Simulation summary

Task: estimate the DSH result for monoclinic Zn$_{3}$Ta$_{2}$O$_{8}$ (C2/c).
Answer: calculated widest gap near the Fermi level 6.662 eV and calculated gap between filled and empty levels 6.662 eV
When Zn3Ta2O8 (C2/c) is measured, the band gap is 4.5 eV (powder, UV-Vis diffuse reflectance).